HSE06 predicts that cubic perovskite CsPbF3 has a calculated smallest valence-to-conduction band separation at the same k-point of 3.81 eV, a calculated Eg^SOC of 2.69 eV and a calculated lowest direct bandgap including spin-orbit interaction of 2.69 eV.
HSE06 gives tetragonal CsAuBr3 perovskite (#139) a calculated smallest valence-to-conduction band separation at the same k-point of 0.78 eV, a calculated Eg^SOC of 0.73 eV and a calculated lowest direct bandgap including spin-orbit interaction of 0.77 eV. As measured, it has an optical gap of 1.6 eV (distorted perovskite, optical reflectivity) and a band gap of 1.6 eV (optical measurement).
HSE06 gives RbMgPdCl6 (C2) a calculated smallest valence-to-conduction band separation at the same k-point of 1.87 eV.
HSE06 predicts that monoclinic CaBiO2Br (#11) has a calculated smallest valence-to-conduction band separation at the same k-point of 4.87 eV, a calculated Eg^SOC of 4.19 eV and a calculated lowest direct bandgap including spin-orbit interaction of 4.53 eV.
HSE06 gives triclinic Li3WO4 (#2) a calculated smallest valence-to-conduction band separation at the same k-point of 2.11 eV and a calculated Eg^SOC of 1.99 eV.
r²SCAN predicts that tetragonal Rb4Mg3F10 (#139) has a calculated smallest valence-to-conduction band separation at the same k-point of 7.73 eV.
HSE06 predicts that CaCuAs (P63/mmc) has a calculated smallest valence-to-conduction band separation at the same k-point of 1.21 eV and a calculated Eg^SOC of 0.47 eV.
HSE06 predicts that rhombohedral K2AgIrBr6 (#148) has a calculated smallest valence-to-conduction band separation at the same k-point of 2.15 eV, a calculated Eg^SOC of 2.05 eV and a calculated lowest direct bandgap including spin-orbit interaction of 2.05 eV.
HSE06 gives monoclinic Sb2S3 (#11) a calculated smallest valence-to-conduction band separation at the same k-point of 1.52 eV, a calculated Eg^SOC of 1.40 eV and a calculated lowest direct bandgap including spin-orbit interaction of 1.40 eV. Experiment gives Sb2S3 (Pnma) a smallest direct gap of 1.72 eV (single crystal, direct, optical absorption). Experiment gives Sb2S3 (orthorhombic, Pnma) a band gap of 1.7 eV (300 K).
HSE06 gives Rb2PuBr6 (P4/mnc) a calculated smallest valence-to-conduction band separation at the same k-point of 2.19 eV.
HSE06 gives trigonal AgNiCrF6 (#163) a calculated smallest valence-to-conduction band separation at the same k-point of 4.72 eV.
HSE06 gives monoclinic Tl3As2Br9 (#8) a calculated smallest valence-to-conduction band separation at the same k-point of 2.54 eV, a calculated Eg^SOC of 2.45 eV and a calculated lowest direct bandgap including spin-orbit interaction of 2.49 eV.
HSE06 predicts that orthorhombic CuScSnTe3 (#62) has a calculated smallest valence-to-conduction band separation at the same k-point of 1.34 eV, a calculated Eg^SOC of 0.62 eV and a calculated lowest direct bandgap including spin-orbit interaction of 1.12 eV.
HSE06 predicts that orthorhombic SnTe2 (#72) has a calculated smallest valence-to-conduction band separation at the same k-point of 0.90 eV, a calculated Eg^SOC of 0.29 eV and a calculated lowest direct bandgap including spin-orbit interaction of 0.94 eV.
HSE06 gives orthorhombic Sr2BiAlS5 (#36) a calculated smallest valence-to-conduction band separation at the same k-point of 2.98 eV, a calculated Eg^SOC of 2.25 eV and a calculated lowest direct bandgap including spin-orbit interaction of 2.42 eV.
HSE06 gives rhombohedral LaHIBr (#160) a calculated smallest valence-to-conduction band separation at the same k-point of 4.40 eV, a calculated Eg^SOC of 4.08 eV and a calculated lowest direct bandgap including spin-orbit interaction of 4.16 eV.